DFT results

According to SevenNet-0 (machine-learned potential), BaSbO₃ [R3̄] (-1.5% (112̄0) biaxial strain) (remark: without LO-TO splitting) has a maximum zone-center phonon frequency (no LO-TO splitting) of 447 cm⁻¹. As measured, unstrained BaSbO3 (breathing-distorted cubic perovskite, Fm-3m) has a highest zone-centre phonon of 672 cm⁻¹ (powder, Raman scattering). At the HSE06 level, GaYH₆ [R3̄m] (remark: without LO-TO splitting) shows a maximum zone-center phonon frequency (no LO-TO splitting) of 1646 cm⁻¹.